When trigonal NaKTeBr6 [P312, #149] is calculated with GGA-PBEsol, the calculated largest spacing between adjacent energy levels near the Fermi level is 2.623 eV and the calculated HOMO-LUMO gap is 2.623 eV.
When orthorhombic ordered Ge0.25Si0.75 [Pmm2, #25] is calculated with HSE, the calculated largest spacing between adjacent energy levels near the Fermi level is 0.775 eV and the calculated HOMO-LUMO gap is 0.775 eV.
When tetragonal potassium tetrafluoroargentate(III) (KAgF4) [I4/mcm, #140] is calculated with r²SCAN (remark: doubtful), the calculated largest spacing between adjacent energy levels near the Fermi level is 4.364 eV.
Experiment gives undoped GeO2 (rutile, P42/mnm) a band gap of 4.68 eV. We ran MS1 on neutral O_i in α-cristobalite germania (24-atom cell) and found that its calculated largest spacing between adjacent energy levels near the Fermi level is 3.046 eV and its calculated HOMO-LUMO gap is 3.046 eV.
Measurements on BP (F-43m) find a band gap of 2.0 eV (298 K). When c-boron phosphide is calculated with SOGGA, the calculated largest spacing between adjacent energy levels near the Fermi level is 1.012 eV and the calculated HOMO-LUMO gap is 1.012 eV.
In experiments on undoped YInO3 (P63cm), the band gap is 3.8 eV (powder, diffuse reflectance edge). We ran r²SCAN on La_Y (site 2 of 2) in hexagonal yttrium indium oxide (YInO3) [P6_3cm, #185] (1 in 6) and found that its calculated largest spacing between adjacent energy levels near the Fermi level is 2.653 eV and its calculated HOMO-LUMO gap is 2.653 eV.
We ran GGA-PBEsol on a neutral S interstitial in BiSF [P63mc] (24-atom cell) (remark: doubtful: the cells may differ in a second way, such as a distortion that only some of them made, so their differences needn't come from the stated change) and found that its calculated largest spacing between adjacent energy levels near the Fermi level is 1.303 eV and its calculated HOMO-LUMO gap is 1.303 eV.
When orthorhombic GaTlO2 [Ima2, #46] is calculated with DD-RSH-CAM+SOC, the calculated largest spacing between adjacent energy levels near the Fermi level is 3.551 eV and the calculated HOMO-LUMO gap is 3.551 eV.
We ran evGW0@PBEsol on neutral As_Sb in rhombohedral Al3InAs3Sb [R3m, #160] (32-atom cell) and found that its calculated largest spacing between adjacent energy levels near the Fermi level is 1.239 eV and its calculated HOMO-LUMO gap is 1.239 eV.
As measured, BaO (rocksalt, Fm-3m) has a band gap of 4.0 eV. When NiAs-type barium monoxide [P6_3/mmc, #194] is calculated with HSE06+SOC, the calculated largest spacing between adjacent energy levels near the Fermi level is 3.888 eV and the calculated HOMO-LUMO gap is 3.888 eV.
We ran LDA on neutral Va_Br in monoclinic K4H2ClBr [P2/m, #10] (32-atom cell) and found that its calculated largest spacing between adjacent energy levels near the Fermi level is 2.581 eV and its calculated HOMO-LUMO gap is 0.000 eV.
When Hf_In (site 2 of 4) in triclinic AlIn4As3Sb2 [P1, #1] (1 in 12) is calculated with HSEsol, the calculated largest spacing between adjacent energy levels near the Fermi level is 0.579 eV and the calculated HOMO-LUMO gap is 0.000 eV.
When neutral Va_Tl in monoclinic Tl2LiSbCl6 [C2/m, #12] (30-atom cell) is calculated with r²SCAN, the calculated largest spacing between adjacent energy levels near the Fermi level is 2.717 eV and the calculated HOMO-LUMO gap is 0.302 eV.
When orthorhombic RhZnScO4 [Imma, #74] is calculated with DD-RSH-CAM, the calculated largest spacing between adjacent energy levels near the Fermi level is 4.062 eV and the calculated HOMO-LUMO gap is 4.062 eV.
In experiments on undoped LaScO3 (Pnma), the band gap is 6.0 eV (onset of optical conductivity). We ran r²SCAN on Ti substituting for Sc in LaScO3 [P-6m2] (1 in 12) and found that its calculated largest spacing between adjacent energy levels near the Fermi level is 1.910 eV and its calculated HOMO-LUMO gap is 0.000 eV.
Experimentally, undoped AgInTe2 (chalcopyrite, I-42d) has a band gap of 0.95 eV (thermal gap at 0 K). When Ta substituting for Ag in AgInTe2 [I-42d] (25% Ta) is calculated with r²SCAN, the calculated largest spacing between adjacent energy levels near the Fermi level is 0.226 eV and the calculated HOMO-LUMO gap is 0.000 eV.